Computed values

[r2SCAN meta-GGA] alpha-N₄Si₃, S_{N} (site 3 of 4), 1 in 16: total spin magnetic moment of the cell = 1 μ_B, largest atomic spin magnetic moment = 0.096 μ_B
[DFT (PBEsol)] tetragonal As₂BaCoNi (I4̄m2), (100) surface, 6.1 Å film (remark: doubtful: it includes the strain energy of another functional's geometry): γ_surf = 1.10 J m⁻²
[PBE+D3(BJ)] monoclinic ordered W₀.₅Mo₀.₅Te₂ (Pm), Sb_{Te} (site 4 of 8), 1 in 16: ΔE_sub = 0.62 eV
[r²SCAN+D3(BJ)] WMoSe2Te2 (Pmn21), sheet, 1 layer: ΔE_f = -0.28 eV per atom
[r2SCAN meta-GGA] Ge3Si (P-6m2), Ga substituting for Si, 1 in 8: ΔE_sub = 0.12 eV
[PET-OMat-S (machine-learned potential)] monoclinic Os₃P₈Ru (C2/m): mean atomic volume = 14.9 Å³/atom
[r2SCAN meta-GGA] tetragonal In₃P₂Sb (I4̄m2): elastic tensor component C44 = 36.71 GPa, Voigt-Reuss-Hill Poisson ratio ν_VRH = 0.287, aggregate compressional wave velocity V_P = 4.360 km/s, transverse elastic wave velocity in the polycrystal = 2.382 km/s, Debye temperature from elastic constants = 258.4 K
[PBE+D3(BJ)] rhombohedral SnTe₂Zn (R3m): mean atomic volume = 32.0 Å³/atom
[LAK] TiSiCO6 (P2): m_e* = 2.86 m0
[DFT (PBEsol)] monoclinic ordered Ga₀.₂Al₀.₈As (Cm), (010) surface, 4.0 Å film: computed band-gap energy = 1.78 eV
[PBE+D3(BJ)] Pt3SSe2Te3 (P3m1), sheet, 1 layer: ΔE_f = -0.28 eV per atom
[revPBE+D3(BJ)] hexagonal Ag₂AsPbSr₂ (P6̄m2): electronic density of states near the Fermi level (within about 0.2 eV) = 0.412 states/eV per atom
[DFT (PBEsol)] wurtzite CdSe (P63mc): mean atomic volume = 28.1 Å³/atom [expt.: volume 28.05 Å³/atom (diffraction)]
[r²SCAN+D3(BJ)] K4Se5S (Cm) (remark: doubtful): low-frequency dielectric constant = 7.8
[r2SCAN meta-GGA] In2AlNAs2 (Imm2), (100) surface, 5.8 Å film: computed band-gap energy = 0.31 eV
[PET-OMat-S (machine-learned potential)] trigonal Hg₃SeTe₂ (P3m1), I_{Se}, 1 in 4: ΔE_sub = -0.30 eV
[r2SCAN meta-GGA] orthorhombic CNNb₂ (Pmm2), Hᵢ (q = 0), 32-atom cell, from the pure elements (remark: doubtful: it includes the strain energy of another functional's geometry): E_f = -0.07 eV
[DFT (PBE)] MoSe₄Ta, freestanding sheet: cell parameter a = 3.403 Å, b-axis length = 5.903 Å, distance between the outermost atomic planes = 3.350 Å
[RPBE] rhombohedral LiO₃Ta (R3̄c) (remark: doubtful): m_e* = 0.64 m0
[HSE06 hybrid DFT] monoclinic ordered SnTe₁.₅Se₀.₅ (Cm): computed band-gap energy = 0.00 eV
[PET-OMat-S (machine-learned potential)] monoclinic CoGeNiSi (P2₁/m) (remark: without LO-TO splitting): highest Γ-point phonon frequency = 385 cm-1
[DFT (PBEsol)] Hf2Ti2NbC5 (Imm2): ΔE_f = -0.88 eV per atom
[DFT (PBE)] trigonal GaP (P3m1), Ru_{Ga}, 1 in 18: cell parameter a = 3.878 Å, cell length c = 6.375 Å, ⟨d_NN⟩ (dopant site, 4-fold coordination) = 2.278 Å, ΔV_atom/V_atom = -0.471 %
[vdW-DF-cx] CdHgAsI (R3m), (11-20) surface, 6.7 Å film (remark: doubtful: it includes the strain energy of another functional's geometry): γ_surf = 0.30 J m⁻²
[DFT (PBE)] Sr3CrN3 (P63/m), (0001) surface, 5.3 Å film (remark: doubtful): electron affinity χ = 1.90 eV
[PBE+D3(BJ)] hexagonal ordered In₀.₅Ga₀.₅Se (P6₃mc), freestanding sheet, 4 layers: cleavage energy = 0.30 J m⁻²
[PBE+D3(BJ)] In9Al2GaTe3Se9 (P31m): computed band-gap energy = 0.52 eV
[DFT (PBE)] triclinic Al₃As₂Ga₃N₄ (P1): cell parameter a = 3.438 Å, b-axis length = 5.680 Å, cell length c = 9.123 Å
[DFT (PBE)] orthorhombic O₄RuTi (Cmmm): net magnetic moment μ = 0.22 μ_B/atom
[HSE03] orthorhombic Cd₂GaP₄Ta (Pmm2): computed largest gap near E_F = 0.551 eV, computed highest occupied to lowest unoccupied eigenvalue gap = 0.551 eV
[DFT (PBE)] tetragonal SiTa₂ (I4/mcm), (101) surface, 9.8 Å film: mean distance to the closest neighbouring atom = 2.588 Å, slab thickness between the outermost nuclei = 8.266 Å, min. internuclear distance = 2.533 Å
[DFT-LDA] trigonal GaS₃Sc (P3m1): mean atomic volume = 20.1 Å³/atom